Within BEEF-vdW, KHCl2 (R-3m) is found to have an elastic constant C11 of 13.10 GPa, an elastic constant C12 of 8.88 GPa, an elastic constant C13 of 11.31 GPa, an elastic constant C33 of 27.38 GPa and an elastic constant C44 of -0.14 GPa.
Within HSE06, Cs2TiTeO6 (Fm-3m) is found to have a volume of 13.3 Å³/atom.
InCrO2 (R-3m) (+1.5% biaxial strain in the (11-20) plane, other dimensions held) was studied in HSE06 (remark: without LO-TO splitting), where its highest zone-center phonon frequency equals 604 cm-1.
Within HSE06, hexagonal gadolinium oxide (P-3m1) (biaxially strained by -3.6% in the (10-10) plane) is found to have a lowest optical phonon at the zone centre (negative if imaginary) of 109.8 cm⁻¹.
ordered W0.5Mo0.5S1.75Se0.25 (P3m1) (biaxially strained by -1.5% in the (0001) plane) was studied in r2SCAN+D3(BJ), where its theoretical smallest direct gap equals 1.550 eV.
Within r2SCAN+SOC, TiPdGe (titanium palladium germanide) (F-43m) is found to have a volume of 17.3 Å³/atom. Measurements on TiPdGe (P-62m) find a volume of 15.52 Å³/atom (293 K, diffraction).
Within PBEsol, Al2NP (P-4m2) is found to have a mean electron effective mass of 0.33 m_e.
SrMgO2 (strontium magnesium oxide) (P4/nmm) (fixed BaMgO2 cell) was studied in AM05, where its lowest optical phonon at the zone centre (negative if imaginary) equals 23.07 cm⁻¹, its mean electronic relative permittivity equals 3.668, its long-wavelength refractive index (mean over directions) equals 1.915 and its birefringence (extraordinary less ordinary index) equals 0.065.
ScHf3Zr intermetallic (Cm) was studied in PET-OMAD-S (machine-learned potential), where its formation energy equals 0.04 eV/atom.
Within r²SCAN, Ag2CaSnS4 (silver calcium tin sulfide) (I-42m) is found to have a density of 4.072 g/cm³, a mean distance to the nearest neighbour of 2.488 Å, a lattice constant a of 6.158 Å, a lattice constant c of 10.81 Å and a mean distance from the Ca site to its 4 nearest neighbours of 2.753 Å.
K2CaIBr3 (Cm) (uniaxially strained by +2% along [010]) was studied in PBEsol (remark: without LO-TO splitting), where its highest zone-center phonon frequency equals 200 cm-1.
SiC (P3m1) (-1.5% biaxial strain in the (11-20) plane) was studied in HSE06, where its lattice constant a equals 3.043 Å, its lattice constant c equals 12.38 Å, its density equals 3.320 g/cm³, its mean distance to the nearest neighbour equals 1.861 Å, its shortest distance from C to its first shell of neighbours equals 1.859 Å and its longest distance from C to its first shell of neighbours equals 1.874 Å. In experiments on unstrained SiC (α, P63mc), the density is 3.15 g/cm³ (single crystal, whisker).